Calculated properties

## MnO3Sc (P2_1/c)
r2SCAN results
bulk modulus: 140 GPa

## ErPO4 (I41/amd)
r2SCAN results
bulk modulus: 162 GPa
experiment: bulk modulus 168 GPa